DFT results

| Crystal | Symmetry | Case | Functional | Remark | Result | experimental value |
|---|---|---|---|---|---|---|
| lithium europium tantalum oxide (Li2EuTa2O7) | I4/mmm, tetragonal | - | PBE+U | - | volume 12.2 A^3/atom | - |
| ordered Mg0.75Zn0.25O | Pm-3m, cubic | -0.8% biaxial strain in the (001) plane | GGA-PBE | without LO-TO splitting | highest Γ-point phonon frequency 519 cm-1 | - |
| yttrium scandium aluminum nitride (YSc2Al3N6) | C2/m, monoclinic | - | GGA-PBEsol | without LO-TO splitting | highest Γ-point phonon frequency 696 cm-1 | - |
| lanthanum yttrium chromium oxide (LaYCr2O6) | R3, rhombohedral | +2% uniaxial strain along [0001] | GGA-PBE | - | volume 11.6 A^3/atom | - |
| GeGa4Te7 | P-3m1, trigonal | - | r2SCAN+D3(BJ) | - | theoretical band gap 0.00 eV | - |
| orthorhombic MnCoSi | Pnma | - | GGA-PBE | - | magnetic moment per atom 1.16 Bohr magnetons per atom | - |
| magnesium silicide (Mg2Si) | Fm-3m, cubic | - | r²SCAN | - | theoretical E_g^dir 2.492 eV | smallest direct gap 2.17 eV (roughly, at 77 K, by reflectivity) |
| Pb2NiN2 | I4/mmm | - | rev-vdW-DF2 | - | volume 17.4 A^3/atom | - |
| copper gallium aluminum oxide (Cu2GaAlO4) | P-3m1, trigonal | -1.2% biaxial strain in the (0001) plane | GGA-PBEsol | - | low-frequency dielectric constant 10.0 | - |
| Ni3SeO6 | R3 | +1% biaxial strain in the (10-10) plane | PBE+U | not the ground state | max. atomic spin moment m_s 1.806 μB | - |
| Sr4RhSbO8 | C2/m | - | GGA-PBEsol | - | avg. NN distance at the Sb site (6 neighbors) 1.984 angstrom | - |
| Pb2Na2Cl3I3 | P-4m2, tetragonal | at 0.5 GPa | PBEsol+D3(BJ) | doubtful | CBM effective mass 0.41 m_e | - |
| HfZr2TiSi4 | Pm | +1.6% biaxial strain in the (100) plane | MACE-MPA-0 (machine-learned potential) | - | volume 17.2 A^3/atom | - |
| Pt2TiSeTe5 | P3m1, trigonal | - | GGA-PBE | doubtful: it includes the strain energy of another functional's geometry | formation energy from the elements -0.47 eV/atom | - |
| ordered Cd0.5Hg0.5Se | R3m, rhombohedral | - | r²SCAN | - | volume 29.2 A^3/atom | - |
| Al3P2As | P3m1, trigonal | - | r2SCAN+D3(BJ) | - | volume 21.1 A^3/atom | - |